Computed values

We ran PBEsol on MnFeNi6 (space group P4/mmm) and found that its electronic density of states near the Fermi level (within about 0.2 eV) is 0.741 states/eV per atom, its spin polarisation in the vicinity of the Fermi level is -37.65 % and its maximum atom-resolved spin moment is 3.200 μB. We ran r2SCAN on ReMoSe4 (space group P-6m2) and found that its electronic density of states near the Fermi level (within about 0.2 eV) is 0.548 states/eV per atom. We ran PBEsol+D3(BJ) on LaCa2GeP (space group P4mm) and found that its electronic density of states near the Fermi level (within about 0.2 eV) is 0.373 states/eV per atom. We ran PBEsol on NbHf3N4 (space group C2/m) and found that its electronic density of states near the Fermi level (within about 0.2 eV) is 0.317 states/eV per atom. We ran PBE on Pt3Ni2Ge2Si3 (space group Cmmm) and found that its electronic density of states near the Fermi level (within about 0.2 eV) is 0.407 states/eV per atom. When Ni2AuFe (space group R-3m) is calculated with PBEsol, the electronic density of states near the Fermi level (within about 0.2 eV) is 0.905 states/eV per atom, the mean magnitude of the group velocity on the Fermi surface is 3.672 10⁵ m/s, the spin polarisation in the vicinity of the Fermi level is -63.41 %, the maximum atom-resolved spin moment is 2.709 μB, the direction-averaged ωp is 6.240 eV and the intraband plasma frequency ωp (E ∥ ab) is 6.684 eV. When FePt (space group Pm-3m) is calculated with r2SCAN (remark: not the ground state), the electronic density of states near the Fermi level (within about 0.2 eV) is 1.075 states/eV per atom, the mean magnitude of the group velocity on the Fermi surface is 3.586 10⁵ m/s, the spin polarisation in the vicinity of the Fermi level is -74.12 % and the maximum atom-resolved spin moment is 3.282 μB. Measurements on FePt (P4/mmm) find an ordered moment of 2.8 μB (for Fe). We ran r2SCAN on Ti2MgCaP4 (space group P4/mmm) and found that its electronic density of states near the Fermi level (within about 0.2 eV) is 0.273 states/eV per atom, its arithmetic mean of the Voigt and Reuss shear moduli is 56.74 GPa, its isotropic Young's modulus in the Voigt–Reuss–Hill (VRH) scheme is 142.0 GPa, its elastic modulus C11 is 201.6 GPa, its elastic modulus C12 is 37.21 GPa and its elastic modulus C13 is 39.68 GPa. When NbWGeSi3 (space group Amm2) (+1.2% biaxial strain in the (100) plane) is calculated with rev-vdW-DF2, the electronic density of states near the Fermi level (within about 0.2 eV) is 0.274 states/eV per atom. When SnCuAuIn (space group P3m1) is calculated with PBEsol, the electronic density of states near the Fermi level (within about 0.2 eV) is 0.327 states/eV per atom, the mean magnitude of the group velocity on the Fermi surface is 10.68 10⁵ m/s, the direction-averaged ωp is 7.346 eV, the intraband plasma frequency ωp (E ∥ ab) is 7.797 eV, the free-carrier plasma energy in the c direction is 6.349 eV and the ρ0λ averaged over transport directions is 10.52 10⁻¹⁶ Ω m². We ran PBEsol on NiPt2Co (space group Cm) and found that its electronic density of states near the Fermi level (within about 0.2 eV) is 1.169 states/eV per atom, its mean magnitude of the group velocity on the Fermi surface is 2.852 10⁵ m/s, its spin polarisation in the vicinity of the Fermi level is -55.20 % and its maximum atom-resolved spin moment is 1.880 μB. We ran PBE+D3(BJ) on ReSSe (space group P-3m1) and found that its electronic density of states near the Fermi level (within about 0.2 eV) is 0.631 states/eV per atom, its arithmetic mean of the Voigt and Reuss shear moduli is 30.49 GPa, its isotropic Young's modulus in the Voigt–Reuss–Hill (VRH) scheme is 77.22 GPa, its elastic modulus C11 is 125.5 GPa, its elastic modulus C12 is 4.47 GPa and its elastic modulus C13 is 40.92 GPa. When CSi7 (space group P3m1) is calculated with rev-vdW-DF2, the electronic density of states near the Fermi level (within about 0.2 eV) is 0.099 states/eV per atom. We ran LDA on Ti3TaSi4 (space group Pmmm) (-2.4% biaxial strain in the (100) plane) and found that its electronic density of states near the Fermi level (within about 0.2 eV) is 0.594 states/eV per atom, its strain energy per atom is 11.76 meV per atom and its average in-plane stress (σxx + σyy)/2 (tensile > 0) is -5.376 GPa. We ran PBE on IrRuCr6N2 (space group P4/mmm) (+3% biaxial strain in the (001) plane, other dimensions held) and found that its electronic density of states near the Fermi level (within about 0.2 eV) is 1.391 states/eV per atom, its strain energy per atom is 39.48 meV per atom and its average in-plane stress (σxx + σyy)/2 (tensile > 0) is 17.80 GPa. We ran PBE on a two-dimensional crystal of SnHfSe2Te2 (+2.4% biaxial strain in its plane) (remark: doubtful) and found that its electronic density of states near the Fermi level (within about 0.2 eV) is 0.223 states/eV per atom. When PdFeSi4 (space group R-3m) (-0.75% biaxial strain in the (0001) plane) is calculated with r2SCAN+rVV10, the electronic density of states near the Fermi level (within about 0.2 eV) is 0.288 states/eV per atom. When PbBaO2S (space group P4/mmm) is calculated with PBE+D3 (remark: doubtful), the electronic density of states near the Fermi level (within about 0.2 eV) is 0.300 states/eV per atom. When Sr2ZrRuO6 (space group P4/mmm) is calculated with r2SCAN+rVV10 (remark: doubtful), the electronic density of states near the Fermi level (within about 0.2 eV) is 0.222 states/eV per atom and the maximum atom-resolved spin moment is 1.601 μB. We ran LDA on KCo2Se2 (space group I4/mmm) (at 1.5 GPa) and found that its electronic density of states near the Fermi level (within about 0.2 eV) is 0.829 states/eV per atom, its spin polarisation in the vicinity of the Fermi level is 32.45 % and its maximum atom-resolved spin moment is 0.802 μB. When KCo2Se2 (I4/mmm) at ambient pressure is measured, the ordered moment is 0.6 μB (for Co, powder neutron diffraction). When Ni3CoSiGe3 (space group Pm) is calculated with WC, the electronic density of states near the Fermi level (within about 0.2 eV) is 0.301 states/eV per atom. We ran PBEsol on ZrHfCN (space group R3m) (-2.25% biaxial strain in the (0001) plane, other dimensions held) and found that its electronic density of states near the Fermi level (within about 0.2 eV) is 0.238 states/eV per atom, its mean magnitude of the group velocity on the Fermi surface is 8.550 10⁵ m/s, its strain energy per atom is 25.24 meV per atom and its average in-plane stress (σxx + σyy)/2 (tensile > 0) is -15.69 GPa. When ReW3 (space group Immm) (+4.5% uniaxial strain along [001], other dimensions held) is calculated with r2SCAN, the electronic density of states near the Fermi level (within about 0.2 eV) is 0.603 states/eV per atom, the mean magnitude of the group velocity on the Fermi surface is 6.231 10⁵ m/s, the strain energy per atom is 49.18 meV per atom and the uniaxial stress (+ tensile, − compressive) is 21.48 GPa. We ran SCAN on L12 FeNi3 (space group Pm-3m) and found that its electronic density of states near the Fermi level (within about 0.2 eV) is 0.575 states/eV per atom, its mean magnitude of the group velocity on the Fermi surface is 3.980 10⁵ m/s, its spin polarisation in the vicinity of the Fermi level is -54.94 % and its maximum atom-resolved spin moment is 3.163 μB. In the lab, it shows an ordered moment of 2.75 μB (for Fe, neutron diffraction).